Computed values

DFT-r2SCAN run on Ba2CrRuO6 in R-3m finished: max. atomic moment = 2.13 μ_B
HSEsol run on Be₃Na₂KSb₃ in P6̄2m finished: formation energy per atom = -0.25 eV atom⁻¹
DFT-PBE run on half-Heusler BiCuMg finished: shear modulus μ = 28 GPa, elastic modulus = 72 GPa
r2SCAN+rVV10 run on NaHSO4·H2O in Cc finished: density = 2.22 g/cm^3, E_hull (compound itself excluded from the hull) = -1 meV per atom, crystal binding energy relative to isolated atoms = 4.03 eV atom⁻¹; vs measured: density 2.1 g/cm³ (monoclinic)
DFT-r2SCAN run on Cu₂Pt₃La in P6/mmm finished: cell volume per atom = 17.3 Å3/atom
DFT-PBE run on Ca₂Rb₃H₆ in I4/mmm finished: density = 2.27 g/cm^3, E_hull (compound itself excluded from the hull) = 95 meV per atom, crystal binding energy relative to isolated atoms = 2.07 eV atom⁻¹, N(E_F) = 0.10 per eV per atom
DFT-r2SCAN run on Bi₅PbIn₄ in R3m finished: density = 7.33 g/cm^3, E_hull (compound itself excluded from the hull) = 27 meV per atom, crystal binding energy relative to isolated atoms = 2.42 eV atom⁻¹, N(E_F) = 0.12 per eV per atom
DFT-r2SCAN run on LiMgPdSn-type AlCoFeCr finished: cell volume per atom = 11.8 Å3/atom
r2SCANh run on Ag₃BS₃ in R3 finished: calculated electronic band gap = 1.92 eV
DFT-r2SCAN run on ordered Mg₀.₅Zn₀.₅S in Pna2₁ finished: density = 3.02 g/cm^3, E_hull (compound itself excluded from the hull) = 23 meV per atom, crystal binding energy relative to isolated atoms = 3.58 eV atom⁻¹
r2SCAN+rVV10 run on CsNb3O2N4 in Immm finished: shear modulus μ = 39 GPa, elastic modulus = 100 GPa
DFT-PBE run on SnAg₂Mg in Fm3̄m finished: magnetization M = 0.00 μB per atom
DFT-r2SCAN run on AuCaSi in P6̄m2, spin-unpolarized finished: shear modulus μ = 32 GPa, elastic modulus = 84 GPa
DFT-PBE run on Zn₅Ca₄Li₃ in P6̄m2 finished: density = 3.19 g/cm^3, E_hull (compound itself excluded from the hull) = 16 meV per atom, crystal binding energy relative to isolated atoms = 1.69 eV atom⁻¹, N(E_F) = 0.63 per eV per atom
DFT-HSE06 run on FeMnSm₂O₆ in P2₁/c (remark: 4f levels left out) finished: E_g^HSE06 = 2.07 eV
DFT-r2SCAN run on ZnPt₂Ta in P4/mmm finished: formation energy per atom = -0.70 eV atom⁻¹
r2SCAN+U run on TaTiO₄ in Pc finished: cell volume per atom = 11.3 Å3/atom
DFT-HSE06 run on MgCaSi in Pnma finished: calculated electronic band gap = 0.29 eV; vs measured: band gap 0.26 eV (photoemission)
r2SCAN+U+rVV10 run on Cs3Mn2Cl9 in Cm finished: density = 3.45 g/cm^3, E_hull (compound itself excluded from the hull) = 17 meV per atom
DFT-r2SCAN run on Al₃OsRe₄ in P4/mmm finished: bulk modulus B_0 = 265 GPa
r2SCAN+rVV10 run on LiOH·H₂O in Ama2 finished: density = 1.57 g/cm^3, crystal binding energy relative to isolated atoms = 3.76 eV atom⁻¹; vs measured: LiOH(H2O) (monoclinic, C2/m): density 1.51 g/cm³
DFT-HSE06 run on TiZnBi₂O₆ in P4mm finished: calculated electronic band gap = 2.59 eV
DFT-r2SCAN run on YPb in I41/amd finished: formation energy per atom = -0.67 eV atom⁻¹
DFT-r2SCAN run on NiBaP in P6₃/mmc finished: density = 5.71 g/cm^3, E_hull (compound itself excluded from the hull) = 160 meV per atom, crystal binding energy relative to isolated atoms = 4.21 eV atom⁻¹, N(E_F) = 0.74 per eV per atom
HSEsol run on AlNaS₂ in Pmc2₁ finished: calculated min. direct gap = 3.55 eV, density = 2.09 g/cm^3, E_hull (compound itself excluded from the hull) = 36 meV per atom
r2SCAN+rVV10 run on K2NaScBi2 in Ibam finished: density = 4.37 g/cm^3, E_hull (compound itself excluded from the hull) = -49 meV per atom, crystal binding energy relative to isolated atoms = 2.74 eV atom⁻¹
DFT-HSE06 run on AgRbSiP₂ in Cccm finished: calculated electronic band gap = 1.23 eV
DFT-r2SCAN run on NASICON Na₄V₂P₃O₁₂, element: Na finished: average sodium binding energy E_b = 2.82 eV atom⁻¹, V_avg for 100% Na extraction = 2.82 V, volume expansion on Na insertion, relative to the empty host = 12.7 %, decomposition energy after full sodium extraction (negative if stable) = 26 meV per atom, gravimetric energy density as a cathode for Na-ion batteries = 631 Wh/kg
r2SCAN+rVV10 run on SnFeAg₂Se₄ in Pmn2₁ finished: max. atomic moment = 3.31 μ_B, saturation magnetisation μ_0M_s = 0.00 T, energy advantage of parallel spin alignment over the best alternative arrangement = -12 meV per magnetic atom
r2SCAN, of the electrons alone, at long wavelengths run on CsSrTeCl in P4/nmm finished: refractive index n = 1.923, birefringence Δn = 0.110
r2SCAN+rVV10 run on RbK2AuSi4 in P-4m2 finished: bulk modulus B_0 = 24 GPa
r2SCAN+rVV10 run on Tl4TeO5 in P-1 finished: lightest principal electron mass = 0.33 m_e, maximum directional electron effective mass = 0.43 m_e, DOS effective mass of electrons m_de = 0.36 m_e, vertical energy gap from the conduction band edge to the next band up = 1.10 eV, smallest vertical gap to the next band up among states near the conduction band edge = 0.87 eV, minimum eigenvalue of the hole effective-mass tensor = 0.81 m_e